Simulation summary

| compound | space group | system | method | remark | net magnetic moment [μB per atom] | experiment |
|---|---|---|---|---|---|---|
| NaCaCoF6 | C2/c | - | r2SCAN meta-GGA | - | 0.45 | - |
| Mn3PtN | P-4m2 | -3.6% biaxial strain in the (001) plane, other dimensions held | DFT-LDA | - | 0.00 | - |
| Mn<sub>2</sub>CO | P-6m2 | - | PBEsol+U | - | 2.00 | - |
| Cu3Au-type MnPt<sub>3</sub> | - | - | PW91 | - | 1.08 | net moment 1.01 μB/atom (give or take 0.08, on a bulk sample) |
| FeSb | P63/mmc | spins alternating (10-10) planes | GGA-PBE | - | 0.00 | - |
| VFe<sub>2</sub>Co intermetallic | P4/mmm | -1.5% uniaxial strain along [100] | GGA-PBEsol | doubtful | 1.08 | - |
| iron thiogallate | - | two-dimensional (2D) nanosheet, +0.75% biaxial strain in its plane | PBE+rVV10L | - | 0.55 | - |
| Nb2Fe3Ge | P63/mmc | - | GGA-PBE | - | 0.00 | - |
| MgGeFe4O8 | F-43m | spins ferromagnetic | HSE06 hybrid DFT | - | 1.29 | - |
| zirconium chromium nitride Zr<sub>4</sub>Cr<sub>3</sub>N<sub>7</sub> | C2/m | -2% uniaxial strain along [100] | GGA-PBEsol | - | 0.50 | - |
| Sr<sub>2</sub>RhO<sub>2</sub>S<sub>2</sub> | Imm2 | +1.5% uniaxial strain along [001], other dimensions held | GGA-PBE | - | 0.12 | - |
| lead ruthenium tantalum oxide Pb<sub>2</sub>RuTaO<sub>6</sub> | P4/mmm | +2% uniaxial strain along [001] | GGA-PBEsol | - | 0.10 | - |
| strontium cobalt niobium oxide SrCo<sub>2</sub>Nb<sub>2</sub>O<sub>9</sub> | Cmc2<sub>1</sub> | - | PBE+U | - | 0.00 | - |
| Co4SnGe | P-6m2 | - | GGA-PBEsol | - | 0.33 | - |
| Ni<sub>5</sub>Ga<sub>3</sub>Sn<sub>2</sub> intermetallic | Cmcm | - | GGA-PBE | - | 0.00 | - |
| manganese iron germanide MnFeGe<sub>2</sub> | P2<sub>1</sub> | - | DFT-LDA | - | 0.74 | - |
| MnRu<sub>3</sub> intermetallic | R-3m | on the lattice of MnFe3 | GGA-PBEsol | - | 0.32 | - |
| Sr2ZrRuO6 | I4/m | - | DFT-LDA | - | 0.20 | - |
| CuZnO2 | P-6m2 | - | DFT-LDA | doubtful | 0.00 | - |
| iridium | Im-3m | - | DFT-LDA | doubtful | 0.00 | - |
| bismuth manganese vanadium oxide BiMn<sub>2</sub>VO<sub>7</sub> | Cm | - | PBE+U | - | 0.73 | - |
| lutetium cobalt silicide LuCoSi<sub>3</sub> | Cmmm | - | GGA-PBE | - | 0.00 | - |
| iron cobalt nickel boride FeCo<sub>2</sub>NiB<sub>2</sub> | Cm | - | LAK | - | 0.95 | - |
| Co<sub>3</sub>Pd intermetallic | C2/m | -0.75% biaxial strain in the (001) plane | optB88-vdW | - | 1.33 | - |
| strontium vanadium carbide SrV<sub>2</sub>C<sub>2</sub> | P4mm | spins ferromagnetic | r2SCAN meta-GGA | - | 0.32 | - |
| TaMoO4 | P21/c | - | GGA-PBE | - | 0.49 | - |
| VSSe | P3m1 | - | vdW-DF-cx | - | 0.25 | - |
| RuCoH3 | Cmcm | - | GGA-PBE | - | 0.44 | - |
| semi-Heusler copper manganese antimonide | - | - | GGA-PBEsol | not the ground state | 1.41 | - |
| cobalt metal | Fm-3m | - | DFT-LDA | - | 1.63 | saturation moment per atom 1.7 μB (fcc, bulk phase value) |
| thallium zinc vanadium oxide TlZnVO<sub>4</sub> | P2<sub>1</sub> | - | PBE+U | - | 0.00 | - |
| MnPS3 | - | sheet | PBEsol+U | not the ground state | 1.00 | - |